r2SCAN+rVV10 predicts that Ba3Sc2O5Cl2 (I4/mmm) has an average volume per atom of 18 Å³/atom.
r2SCAN gives RuB2S3 (P6322) an average volume per atom of 13 Å³/atom.
r2SCAN predicts that Ni2Cu3Zn (P4mm) has an average volume per atom of 11 Å³/atom.
r2SCAN predicts that ErRhGa (Pnma) has an average volume per atom of 18 Å³/atom.
r2SCAN+rVV10 predicts that K2NiF4-type cesium tetrachlorocadmate (I4/mmm) has an average volume per atom of 33 Å³/atom. Experimentally, it has a volume of 33.36 Å³/atom (diffraction).
r2SCAN+rVV10 predicts that NbVO2F6 (Amm2) has an average volume per atom of 12 Å³/atom.
r2SCAN+rVV10 predicts that SrHgO2 (R-3m) has an average volume per atom of 20 Å³/atom. Experiment gives SrHgO2 (P3221) a volume of 20.14 Å³/atom (diffraction).
r2SCAN+rVV10 gives NaHf3Pd4Pt (P4/nmm) an average volume per atom of 18 Å³/atom.
r2SCAN predicts that LaCuTe2 (P21/c) has an average volume per atom of 28 Å³/atom.
r2SCAN+rVV10 gives Li2SnS3 (Cc) an average volume per atom of 22 Å³/atom. As measured, Li2SnS3 (C2/c) has a volume of 18.06 Å³/atom (296 K, diffraction).
r2SCAN+rVV10 predicts that Na2Zr6N7 (P-3m1) has an average volume per atom of 14 Å³/atom.
r2SCAN gives AlRh2V3O12 (C2/m) an average volume per atom of 12 Å³/atom.
r2SCAN gives MgPtF6 (R-3) an average volume per atom of 12 Å³/atom.
r2SCAN gives Ba3Gd4O9 (R3) an average volume per atom of 18 Å³/atom.
r2SCAN+rVV10 gives Hg2AlTaO6 (R-3) an average volume per atom of 11 Å³/atom.
r2SCAN+rVV10 gives CsSnBr2Cl (Pnma) an average volume per atom of 34 Å³/atom.
PBEsol gives NaAcS2 (I41/amd) an average volume per atom of 27 Å³/atom.
r2SCAN gives β-sulfur trioxide (P21/c) an average volume per atom of 14 Å³/atom. Experiment gives it a volume of 13.78 Å³/atom (diffraction).
r2SCAN predicts that N-melilite (Y2Si3O3N4) has an average volume per atom of 12 Å³/atom.
r2SCAN gives Cs2CaCl4 (I4/mmm) an average volume per atom of 36 Å³/atom.
r2SCAN+rVV10 gives antiperovskite La3InO an average volume per atom of 26 Å³/atom.
r2SCAN+rVV10 gives potassium zirconate (Cmcm) an average volume per atom of 18 Å³/atom. Experimentally, K2ZrO3 (Pnma) has a volume of 18.20 Å³/atom (diffraction).
r2SCAN+rVV10 predicts that Mo4CdB4 (P-4m2) has an average volume per atom of 11 Å³/atom.
r2SCAN predicts that Y2Co (I4/mcm) has an average volume per atom of 24 Å³/atom.